An ultrathin sheet of ordered WS1.5Se0.5 (constrained to the Re2S3Se lattice) was studied in DFT (PBEsol), where its mean nearest-neighbour distance equals 2.399 Å, its thickness excluding van der Waals radii equals 3.300 Å and its average distance from the W site to its 10 nearest neighbors equals 2.701 Å.
Ni3Pd4Co3 (space group Cm) ([100] axis strained by -2.4%, remaining dimensions unchanged) was studied in DFT (PBEsol), where its mean nearest-neighbour distance equals 2.463 Å, its shortest Ni nearest-neighbour distance equals 2.388 Å and its distance from nickel to the furthest atom in its first coordination sphere equals 2.748 Å.
Within PBE+D3(BJ), MoW2TaSe8 (space group Pmm2) ((010)-plane biaxial strain: +2%) is found to have a unit-cell edge length a of 3.385 Å, a unit-cell parameter b of 12.57 Å, a lattice parameter c of 5.867 Å, a density of 8.490 g/cc, a mean nearest-neighbour distance of 2.555 Å and a shortest Mo nearest-neighbour distance of 2.551 Å.
Within DFT (PBE), Al4GaYN6 (space group Cm) ((001)-plane biaxial strain: -0.5%) is found to have a calculated E_g^dir of 2.952 eV.
Within MACE-MPA-0 (machine-learned potential), ordered SnS0.25Se0.75 (space group Cm) (remark: doubtful: it includes the strain energy of another functional's geometry) is found to have an energy relative to the Pm ordering of -1.585 meV per atom.
Al2InNSb2 (space group I-4m2) was studied in r2SCAN meta-GGA, where its calculated E_g equals 0.00 eV.
Within r2SCAN+SOC, InBSb2 (space group P3m1) (P = 1.5 GPa) is found to have a cell volume per atom of 25.3 Å3/atom.
Within MACE-MPA-0 (machine-learned potential), NbHfCN (space group P4/mmm) is found to have a bulk modulus K of 308 GPa.
BeHg2 (space group Amm2) (on the lattice of BeZn2) was studied in DFT (PBE), where its N(E) within ~0.2 eV of E_F equals 0.191 states/eV per atom.
Cs6AuCuO2 (space group P-6m2) was studied in PBE+D3 (remark: doubtful: it includes the strain energy of another functional's geometry), where its formation energy from the elements equals -0.52 eV atom⁻¹.
rocksalt lead monotelluride ([001] axis strained by +1.5%, remaining dimensions unchanged) was studied in DFT (PBE), where its mean nearest-neighbour distance equals 3.281 Å, its shortest Pb nearest-neighbour distance equals 3.281 Å and its distance from lead to the furthest atom in its first coordination sphere equals 3.331 Å.
Within HSE06@PBE, B-diniobium pentoxide (space group C2/c) is found to have a calculated E_g^dir of 4.635 eV. As measured, Nb2O5 (orthorhombic, Pbam) has a band gap of 3.5 eV.
Within DFT (PBEsol), Zn4Ni (space group I4/mmm) is found to have a N(E) within ~0.2 eV of E_F of 0.406 states/eV per atom.
Within DFT (PBEsol), Hf8C3N3 (space group Cm) (Cm ordering, 50% unlike pairs) is found to have a N(E) within ~0.4 eV of E_F of 0.433 states/eV per atom and an energy per atom referenced to the C2/m-ordered phase with 33% unlike pairs of -7.856 meV per atom.
Within PBE+D3(BJ), W2Mo2S3Se5 (space group P3m1) (-1.6% biaxial strain in the (0001) plane) is found to have a cell volume per atom of 18.3 Å3/atom.
EuGe2-type barium silicide was studied in DFT (PBEsol), where its density equals 4.348 g/cc, its mean nearest-neighbour distance equals 2.702 Å, its unit-cell edge length a equals 4.049 Å, its lattice parameter c equals 5.206 Å and its average distance from the Ba site to its 6 nearest neighbors equals 3.283 Å. Experimentally, it has a density of 4.26 g/cm³ (high-pressure form, EuGe2 type) and a = 4.061, c = 5.293 Å (polycrystal, powder XRD).
ZnBe5 (space group P6/mmm) was studied in RPBE, where its calculated E_g equals 0.00 eV.
InGaAl2N4 (space group P3m1) (-1% uniaxial strain along [1-100]) was studied in DFT (PBEsol), where its electron effective mass equals 0.20 mₑ.
Within SevenNet-l3i5 (machine-learned potential), Ni2VSc (space group P4/mmm) is found to have a frequency of the lowest Γ-point optical mode (negative values denote imaginary frequencies) of 149.7 cm-1.
Within PBE0, LiKH2S2 (space group P-4m2) is found to have a calculated E_g of 4.89 eV.
elemental silicon-I was studied in HSE06 hybrid DFT, where its calculated E_g^dir equals 3.361 eV. Experimentally, it has a smallest direct gap of 3.4 eV (diamond, approximate).
Within DFT (PBEsol), MgK2F4 (space group I4/mmm) is found to have a cell volume per atom of 14.7 Å3/atom.
Within HSEsol, an ultrathin sheet of FeMnSSe (in-plane uniaxial ε = +1.2%, ⊥ shortest lattice translation) (remark: doubtful) is found to have a magnetization M of 0.25 μB/atom.
L12 Pd3V was studied in DFT (PBEsol) (remark: not the ground state), where its N(E) within ~0.2 eV of E_F equals 1.142 states/eV per atom, its average v_F equals 2.252 10⁵ m/s, its spin polarisation near the Fermi level equals 90.23 % and its highest spin magnetic moment among all atomic sites equals 1.279 μ_B.